Computed values

SevenNet-l3i5+D3(BJ) (machine-learned potential) gives Bi$_4$S$_3$SeTe$_2$ (Pm) a compression modulus of 28 GPa.

r2SCAN predicts that Au$_2$SSe$_3$Tl$_2$ (Amm2) (uniaxial [010] strain of -1.2%) has an average volume per atom of 27.0 Å³ per atom.

Experiment gives CuInS2 (I-42d) a volume of 21.20 Å³/atom (diffraction). PET-MAD-S 1.6+D3(BJ) (machine-learned potential) gives CuAu-ordered copper indium sulfide an average volume per atom of 20.9 Å³ per atom.

PBEsol gives CaSb$_4$Sr (P$\bar{1}$) a compression modulus of 34 GPa.

r2SCAN gives GaO$_8$P$_2$Rb$_3$ (C2/m) an ε(0) of 8.9.

In experiments on unstrained SiC (R3m), the volume is 10.35 Å³/atom (diffraction). PBEsol gives silicon carbide (Imm2) ((100) biaxial strain, ε = +1.6%) an average volume per atom of 11.1 Å³ per atom.

r2SCAN gives AlHfTaO6 (P42nm) an average electron effective mass of 1.08 m_0.

MACE-MPA-0 (machine-learned potential) gives AlC$_2$GaY$_6$ (Fm$\bar{3}$m) a ΔE$_f$ of -0.48 eV atom⁻¹.

r2SCAN gives AgTeTl (Cmcm) a directionally averaged hole effective mass (harmonic mean) of 0.396 m_0 and a total energy with respect to the Pnma structure of 11.64 meV/atom.

M06-SX predicts that RbK3Zn2As2H2 (Pm) (-3.6% uniaxial strain along [001], other dimensions held) has a theoretical min. direct gap of 2.598 eV.

PBEsol+SOC gives Al$_3$CuLa$_2$ (P3m1) a density of states N(E) averaged over approximately E$_F$ ± 0.2 eV of 0.728 states/eV per atom.

LDA gives TaNi2Ga (Fm-3m) a density of states N(E) averaged over approximately E$_F$ ± 0.2 eV of 0.525 states/eV per atom and an avg. Fermi velocity v$_F$ of 3.746 10⁵ m/s.

r2SCAN predicts that Ag$_2$Cu$_3$Pt (P$\bar{3}$m1) (at the lattice parameters of NiCu$_3$Ag$_2$) has a lowest q = 0 optical phonon frequency ν$_{opt}$ (minus sign if imaginary) of 47.01 cm^-1.

optPBE-vdW gives AlAuHf (F$\bar{4}$3m) an average volume per atom of 20.7 Å³ per atom.

PBE0 gives AgIn$_2$LiSe$_3$Te (P1) a theoretical min. direct gap of 2.295 eV.

GW (G0W0@r²SCAN) gives Au$_2$GeSSe$_2$ (Cmc2$_1$) a theoretical band gap E$_g$ of 1.81 eV.

r²SCAN-L gives BaP$_2$RhTi (F222) a density of states N(E) averaged over approximately E$_F$ ± 0.4 eV of 0.463 states/eV per atom.

mBEEF gives AlMgNi$_2$ (P4/mmm) a ΔE$_f$ of -0.52 eV atom⁻¹.

r2SCAN predicts that MgScZr (I4mm) has a lowest q = 0 optical phonon frequency ν$_{opt}$ (minus sign if imaginary) of 184.0 cm^-1, an ab-plane electron-phonon resistivity at 300 K of 34.94 micro-ohm cm, a c-axis electron-phonon resistivity at 300 K of 83.67 micro-ohm cm, an electron-phonon coupling strength λ of 0.426 and an electron mean free path at 300 K of 6.943 nm.

r2SCAN gives In$_5$Sb$_3$SnTe (P1) a maximum first-shell bond length around antimony of 2.853 angstrom.

r²SCAN+rVV10 gives Se$_5$Sn$_3$Te (R3) ((0001) biaxial strain, ε$_∥$ = +1.5%, ε$_⊥$ = 0) a lowest q = 0 optical phonon frequency ν$_{opt}$ (minus sign if imaginary) of 58.58 cm^-1.

PBEsol gives AsPd$_2$Te (P$\bar{6}$m2) a ρλ perpendicular to the c-axis of 11.16 10⁻¹⁶ Ω m² and an out-of-plane (c-axis) ρλ product of 9.649 10⁻¹⁶ Ω m².

rVV10 gives trigonal ReNb2ZrS8 (P3m1) (-1.6% biaxial strain in the (0001) plane) a lattice parameter a of 3.357 angstrom, a unit-cell parameter c of 24.37 angstrom, a ρ$_{calc}$ of 5.026 g/cm^3, a nearest-neighbor distance averaged over all atoms of 2.493 angstrom, a minimum distance from Re to its nearest neighbors of 2.432 angstrom and a maximum first-shell bond length around rhenium of 2.434 angstrom.

PBEsol predicts that Al$_2$In$_3$P$_2$Sb$_3$ (R3m) (uniaxial [1$\bar{1}$00] strain of -1.5%) (remark: without LO-TO splitting) has a maximum zone-center phonon frequency (no LO-TO splitting) of 400 cm^-1.

r2SCAN predicts that AlAsGa$_2$P$_2$ (I$\bar{4}$m2) (at a pressure of 3 GPa) has an average volume per atom of 20.4 Å³ per atom.

rSCAN gives AlS$_4$TlZn (I$\bar{4}$) a theoretical min. direct gap of 1.794 eV.

EAM (force field) predicts that PdTa$_2$ (P4/nmm) (+2.25% shear, axes [001] and [100]) has a lowest q = 0 optical phonon frequency ν$_{opt}$ (minus sign if imaginary) of 71.58 cm^-1.

r2SCAN gives chalcopyrite As$_2$BeGe a maximum zone-centre phonon frequency ω$_{max}$ of the modelled cell of 542.5 cm^-1.

HSEsol gives CsGaSe$_2$ (C2/c) a theoretical band gap E$_g$ of 3.38 eV.

PBEsol+DMFT gives WMnNiAl (F-43m) a largest persistent d-electron local moment in the paramagnet of 0.440 μB, an instantaneous d-shell moment (maximum over sites) of 1.900 μB and a QP mass enhancement of 1.421.

r2SCAN gives Sr2GeO4 (I4/mmm) (+1% biaxial strain in the (001) plane) an energy difference ΔE with respect to the unstrained lattice of 1.884 meV/atom and a mean in-plane stress (negative in compression) of 2.275 GPa.

r2SCAN predicts that CaMo$_2$O$_5$ (P2$_1$/m) ((100) biaxial strain, ε = -1.5%) has a density of states N(E) averaged over approximately E$_F$ ± 0.4 eV of 0.394 states/eV per atom, an energy difference ΔE with respect to the unstrained lattice of 4.830 meV/atom and a mean in-plane stress (negative in compression) of -4.065 GPa.